Simulation summary

At the PBE0 level, marcasite iron disulfide shows a calculated minimum direct band gap of 3.422 eV.

At the PBE0 level, HfSiC2 (space group P3m1) shows a calculated minimum direct band gap of 2.789 eV.

At the GW (G0W0 from PBE) level, rock-salt MgS (space group Fm-3m) (+1% biaxial strain in the (001) plane) shows a calculated minimum direct band gap of 5.122 eV.

At the HSE06@PBE level, cristobalite-type boron phosphate ((110)-plane biaxial strain: +0.5%) shows a calculated minimum direct band gap of 9.724 eV.

In experiments on unstrained Cu2O (cuprite, Pn-3m), the band gap is 2.1 eV. At the GW (G0W0 from PBEsol) level, cuprous oxide (Cu2O) (space group Pn-3m, #224) (uniaxially strained by +1% along [001]) shows a calculated minimum direct band gap of 1.253 eV.

Experiment gives RbCl (Fm-3m) a band gap of 8.2 eV (NaCl type). At the GGA-PBE level, rock-salt rubidium chloride shows a calculated minimum direct band gap of 4.839 eV.

In the lab, unstrained ZnSe0.5Te0.5 (alloy, F-43m) shows a band gap of 2.3 eV. According to GGA-PBEsol, Zn2SeTe (space group P-4m2, #115) (uniaxially strained by +2% along [001]) has a calculated minimum direct band gap of 0.855 eV.

According to HSE06@PBE, antifluorite potassium selenide (space group Fm-3m, #225) has a calculated minimum direct band gap of 3.191 eV.

As measured, unstrained SnS2 (CdI2 type, P-3m1) has a smallest direct gap of 2.88 eV (single crystal, forbidden direct transitions, optical absorption). At the GW (G0W0 from PBE) level, 2H-tin disulfide (space group P-3m1, #164) ((0001)-plane biaxial strain: +2%, cell clamped out of plane) shows a calculated minimum direct band gap of 2.001 eV.

According to GW (G0W0 from PBEsol), antifluorite Rb2S (space group Fm-3m) (at 6 GPa) has a calculated minimum direct band gap of 4.732 eV.

Experiment gives unstrained AlH3 (R-3c) an optical gap of 3.72 eV (powder, UV-vis diffuse reflectance absorption edge). At the PBE0 level, α-aluminum hydride ((10-10)-plane biaxial strain: +2%, cell clamped out of plane) shows a calculated minimum direct band gap of 4.167 eV.

According to HSE06@PBE, ZrSiC2 (space group R3m) (+2.25% uniaxial strain along [0001]) has a calculated minimum direct band gap of 1.714 eV.

In the lab, CdS (greenockite, P63mc) shows a band gap of 2.4 eV. At the GGA-PBE level, B1 cadmium sulfide shows a calculated minimum direct band gap of 1.905 eV.

According to GW (G0W0 from PBE), CaZn2As2 (space group P-3m1, #164) (at 6 GPa) has a calculated minimum direct band gap of 1.290 eV.

At the HSE03 level, TiPdGe (space group F-43m, #216) (at 20 GPa) shows a calculated minimum direct band gap of 2.072 eV.

Experimentally, BN (hexagonal (h-BN), P63/mmc) has a smallest direct gap of 6.4 eV (film, 300 K, photocurrent spectroscopy). At the non-SCC DFTB (tight binding) level, c-boron nitride (at 2 GPa) shows a calculated minimum direct band gap of 9.023 eV.

As measured, unstrained InP (F-43m) has a band gap of 1.34 eV (298 K). At the GW (G0W0 from PBE) level, indium phosphide (InP) (uniaxially strained by +2% along [111]) shows a calculated minimum direct band gap of 1.048 eV.

At the GGA-PBEsol level, Ga3P2N (space group I-4m2, #119) shows a calculated minimum direct band gap of 0.214 eV.

At the HSE06@PBE level, HgMg2S3 (space group P3m1, #156) shows a calculated minimum direct band gap of 2.096 eV.

In the lab, unstrained ZnSe (F-43m) shows a band gap of 2.58 eV (298 K). At the HSE06@PBE level, zinc selenide (ZnSe) ((001)-plane biaxial strain: +1.6%) shows a calculated minimum direct band gap of 2.221 eV.

As measured, HfO2 (monoclinic, P21/c) has a smallest direct gap of 5.61 eV (powder, 300 K, diffuse reflectance). At the HSE level, anatase hafnium oxide shows a calculated minimum direct band gap of 6.392 eV.

According to DFT-LDA, orthorhombic iron diselenide (uniaxially strained by +2% along [001]) has a calculated minimum direct band gap of 0.938 eV.

Experimentally, LaAlO3 (perovskite, R-3c) at ambient pressure has a band gap of 5.6 eV. According to SCAN, rhombohedral lanthanum aluminate (at 3 GPa) has a calculated minimum direct band gap of 4.500 eV.

According to PBE+D3, calcium metasilicate (CaSiO3) (space group R-3c, #167) (same cell size and shape as CaCO3) has a calculated minimum direct band gap of 4.343 eV.